First-principles data

* NbV3O8 [P2/m, no. 10]: PBEsol (remark: doubtful: it includes the strain energy of another functional's geometry) ΔHf -2.61 eV atom⁻¹
* Ge2BiSb3Te8 [P1, no. 1]: LDA calculated energy gap between occupied and unoccupied states 0.000 eV
* hafnium(IV) oxide [P42/nmc, no. 137], (1 0 0) surface plane, film 9.0 angstroms in thickness: PBEsol (remark: doubtful: it includes the strain energy of another functional's geometry) γ_surf 1.63 J/m2
* PtPdSi [F-43m, no. 216], (1 1 0) surface plane, film 8.1 angstroms in thickness: PET-OMat-S (machine-learned potential) γ_surf 1.20 J/m2
* CuZn [R-3m]: LDA mean atomic volume 11.9 A^3/atom [lab value: CuZn (Pm-3m): volume = 12.77 Å³/atom (diffraction)]
* GeSi2C2Sn [I-4m2, no. 119]: MACE-MPA-0 (machine-learned potential) (remark: doubtful: it relaxed to a cell whose proportions differ from the given one's by over 8%) GH 46.85 GPa, Young's modulus (Voigt–Reuss–Hill average) 123.8 GPa, C11 177.9 GPa, C12 56.11 GPa, C13 101.3 GPa, C33 172.3 GPa
* Rb5CuSe3 [P31m, no. 157], antimony substitutional on selenium, 1 of 9 replaced: PBE M_tot per cell 1 μB, maximum atom-resolved spin moment 0.157 μB
* tetrataenite (NiFe), (1 1 0) surface plane, film 10.5 angstroms in thickness: rVV10 density of states within about 0.2 eV of the Fermi energy 0.916 states/eV per atom, near-EF spin polarization -47.59 %, maximum atom-resolved spin moment 2.873 μB
* TiNiSi [P4/nmm, no. 129]: TPSS density of states within about 0.4 eV of the Fermi energy 0.633 states/eV per atom
* zinc-blende tin monocarbide: PBEsol calculated energy gap 0.81 eV
* GeSi2 [C2/c], (001) surface, 12.9 Å film, hydrogen-capped: PBE valence band maximum below the vacuum level 4.47 eV
* YGaO3 [R-3c, no. 167]: PW91 ΔHf -2.69 eV atom⁻¹